First-principles data

Calculations on AlN (space group F-43m) with DD-r2SCANH yield a calculated lowest direct bandgap of 6.479 eV. Measurements on AlN (F-43m) find a smallest direct gap of 5.93 eV (film, spectroscopic ellipsometry).
Calculations on In3AlSbAs3 (space group Pmm2) (on the lattice of In3AlSbP3) with r2SCAN yield a calculated lowest direct bandgap of 0.817 eV.
Calculations on AgIrS2 (space group P-3m1) (on the lattice of NaIrS2) with HSE06 yield a calculated lowest direct bandgap of 1.625 eV.
With GW (G0W0@r2SCAN), we obtain for rhombohedral Cd6BeS7 (space group #160) a calculated lowest direct bandgap of 2.313 eV.